Calculated properties

SrHfSb₂Se₂ (P4mm, no. 99) was studied in PET-OMAD-S (machine-learned potential), where its volume per atom equals 25.1 Å³/atom. Within DFT (r2SCAN), Pb₂HfTiO₆ (Pmm2, no. 25) (+1% equibiaxial strain in (001)) is found to have a volume per atom of 13.7 Å³/atom. Sr2ZrRuO6 (C2/m) (+1% uniaxial strain along [100]) was studied in DFT-PBE, where its volume per atom equals 13.3 Å³/atom. ScIn2GaO6 (R3) (+1.5% biaxial strain in the (0001) plane) was studied in MACE-MPA-0 (machine-learned potential), where its volume per atom equals 12.3 Å³/atom. Within PET-OMAD-S (machine-learned potential), TiGeSiO₆ (P2, no. 3) (uniaxial [010] strain of -2%) is found to have a volume per atom of 16.6 Å³/atom. Within EAM (force field), PtPd (Fd3̄m, no. 227) is found to have a volume per atom of 14.7 Å³/atom. GdLaRu₄Si₄ (Cmmm, no. 65) (+1% equibiaxial strain in (010)) was studied in MACE-MPA-0 (machine-learned potential), where its volume per atom equals 17.7 Å³/atom. Within EAM (force field), W₅Co (Cmmm, no. 65) is found to have a volume per atom of 15.4 Å³/atom. Within DFT (r2SCAN), Sr₂HfTiO₆ (Amm2, no. 38) (-1.5% equibiaxial strain in (100)) is found to have a volume per atom of 12.8 Å³/atom. Within DFT (LDA), InB₂N₃ (Fmm2, no. 42) is found to have a volume per atom of 11.6 Å³/atom. Ta₂AsP (P6̄m2, no. 187) was studied in DFT-PBEsol, where its volume per atom equals 16.3 Å³/atom. CuAlSn (I4mm, no. 107) was studied in DFT-PBEsol, where its volume per atom equals 17.6 Å³/atom. In₄TeSe₂S (P3m1, no. 156) was studied in DFT (LDA), where its volume per atom equals 29.0 Å³/atom. Within DFT-PBE, trigonal tellurium (uniaxial [112̄0] strain of -1.5%) is found to have a volume per atom of 35.1 Å³/atom. In the lab, unstrained Te (P3221) shows a volume of 33.77 Å³/atom (diffraction). Within DFT-PBE, zinc blende cadmium selenide (-1% equibiaxial strain in (001)) is found to have a volume per atom of 29.6 Å³/atom. Measurements on unstrained CdSe (P63mc) find a volume of 28.05 Å³/atom (diffraction). Within PBE+D3(BJ), LiC (Immm) (-1.5% uniaxial strain along [001]) is found to have a volume per atom of 11.0 Å³/atom. Experiment gives unstrained LiC (Immm) a volume of 11.99 Å³/atom (diffraction). L10 NiFe (P4/mmm) was studied in SevenNet-l3i5 (machine-learned potential), where its volume per atom equals 11.3 Å³/atom. As measured, NiFe (P4/mmm) has a volume of 11.49 Å³/atom (diffraction). Within DFT-PBE, CoCu5Sn6 (P-3m1) (-1% uniaxial strain along [1-100]) is found to have a volume per atom of 18.8 Å³/atom. Within DFT-PBEsol, L10 MnGa (NM calculation) is found to have a volume per atom of 12.0 Å³/atom. Within CHGNet 0.3.0 (machine-learned potential), GaAlN₂ (P3m1, no. 156) (+0.5% equibiaxial strain in (0001)) is found to have a volume per atom of 11.2 Å³/atom. Mg₆CoNi₂ (P2, no. 3) (+2% equibiaxial strain in (001)) was studied in EAM (force field) (remark: doubtful: it relaxed to a cell whose proportions differ from the given one's by over 8%), where its volume per atom equals 19.5 Å³/atom. Co2PtNiAs2 (P-62m) was studied in DFT-PBE, where its volume per atom equals 13.3 Å³/atom. Within DFT-PBEsol, Li₂MnF₆ (lithium hexafluoromanganate(IV)) (P4₂/mnm, no. 136) is found to have a volume per atom of 10.2 Å³/atom. Measurements on Li2MnF6 (P-3m1) find a volume of 10.44 Å³/atom (diffraction). Ni₂InSn (Fm3̄m, no. 225) was studied in MACE-MPA-0 (machine-learned potential), where its volume per atom equals 15.8 Å³/atom. MoTaSe₄ (P6̄m2, no. 187) was studied in rev-vdW-DF2, where its volume per atom equals 21.3 Å³/atom. MgZnO₂ (Cm, no. 8) (-2% equibiaxial strain in (001)) was studied in PET-MAD-S 1.6+D3(BJ) (machine-learned potential), where its volume per atom equals 11.4 Å³/atom. LaCu₂ (P6/mmm, no. 191) was studied in PET-OMat-S (machine-learned potential), where its volume per atom equals 20.7 Å³/atom. Experiment gives it a volume of 20.76 Å³/atom (diffraction). Zr₃TiNb₂N₆ (Pm, no. 6) (uniaxial [100] strain of +3%) was studied in PET-OMAD-S (machine-learned potential), where its volume per atom equals 11.1 Å³/atom. Within DFT-PBEsol, Fe₄TeSO₁₂ (Cmmm, no. 65) is found to have a volume per atom of 9.4 Å³/atom. Within PBE+D3(BJ), PbSiBi₂ (R3m, no. 160) is found to have a volume per atom of 29.3 Å³/atom. KMnH₃ (Pm3̄m, no. 221) (FM state) was studied in DFT-PBEsol, where its volume per atom equals 10.9 Å³/atom. Mn₆IrNiN₂ (P4/mmm, no. 123) was studied in DFT-PBE, where its volume per atom equals 10.5 Å³/atom.